DFT results

1. BaIBr in Pnma, #62: HSE06 theoretical E$_g$^dir 4.50 eV, volumetric mass density 5.02 g/cm³, energy relative to competing phases -21 meV atom⁻¹; vs lab value: optical gap 5.35 eV (exciton peak in VUV luminescence excitation spectrum); BaIBr (Pnma): density 5.2 g/cm³ (single crystal, Eu-doped)
2. Hg$_4$CdO$_5$ in C2, #5: HSE06 theoretical E$_g$^dir 2.27 eV
3. RbThSbSe in R3m, #160: HSE06 theoretical E$_g$^dir 1.67 eV
4. CsAuBrCl$_2$ in P4/mmm, #123: HSE06 theoretical E$_g$^dir 0.63 eV
5. YCuMgSeS2 in Cmcm: HSE06 theoretical E$_g$^dir 2.02 eV, volumetric mass density 4.53 g/cm³, energy relative to competing phases 94 meV atom⁻¹
6. BaFe$_2$OS$_2$ in Pmmn, #59: PBE theoretical E$_g$^dir 0.12 eV
7. CuAu-ordered GaAlAs2 in P-4m2: HSE06 theoretical E$_g$^dir 1.92 eV
8. CuBe2CrO4 in R-3m: r2SCAN+U theoretical E$_g$^dir 2.68 eV